crystal, symmetry, system, method, remark, result, experiment
rhombohedral Al2AsP, "R3m, rhombohedral", under biaxial strain of +1% in the (0001) plane, DFT-LDA, -, calculated minimum vertical band gap 1.964 eV, -
GeSiO4, P21/c, +2.25% uniaxial strain along [001], TASK, -, calculated minimum vertical band gap 4.701 eV, -
cubic Al2Gd3Ni6, "Im-3m, cubic", -, PBE+U, -, formation energy per atom -0.51 eV per atom, -
trigonal S3SeSnTi, "P3m1, trigonal", -, PET-OMat-S+D3(BJ) (machine-learned potential), -, atomic volume 21.4 Å³ per atom, -
orthorhombic Ag5CuIn2, "Pmm2, orthorhombic", -, MACE-MPA-0 (machine-learned potential), -, Voigt–Reuss–Hill shear modulus 21.95 GPa; Young's modulus (Voigt–Reuss–Hill average) 60.10 GPa; Poisson's ratio (Voigt–Reuss–Hill average) 0.369; longitudinal wave speed c_L in a polycrystal 3.338 km s⁻¹; polycrystalline transverse sound velocity 1.521 km s⁻¹; Debye temperature Θ_D from the average sound velocity 194.0 K, -
cubic CuInNiSn, "F-43m, cubic", -, r2SCAN+rVV10, doubtful: it includes the strain energy of another functional's geometry, formation energy per atom 0.38 eV per atom, -
trigonal CoF6MgSr, "P-31c, trigonal", -, PBE+U, -, magnetic moment 0.33 μB/atom, -
trigonal SSeZr, "P3m1, trigonal", +2.4% axial strain in the [11-20] direction, GW (G0W0@PBE), -, calculated minimum vertical band gap 1.803 eV, -
orthorhombic HfN3TaW, "Imm2, orthorhombic", -, r²SCAN, doubtful: it includes the strain energy of another functional's geometry, formation energy per atom -0.97 eV per atom, -
tetragonal AgSe2Tl, "I4_1/amd, tetragonal", -, vdW-DF-cx, doubtful: it includes the strain energy of another functional's geometry, formation energy per atom -0.13 eV per atom, -
rock-salt TiN, Fm-3m, -1.5% uniaxial strain along [001], revPBE, -, DOS within ~0.2 eV of E_F 0.400 states/eV per atom; average v_F 7.342 10⁵ m/s, -
orthorhombic O2Sn, "C222_1, orthorhombic", -, GGA-PBE, without LO-TO splitting, highest optical phonon frequency at Γ 878 cm⁻¹, "O2Sn (rutile (cassiterite), P42/mnm): highest zone-centre phonon = 773 cm⁻¹ (Raman)"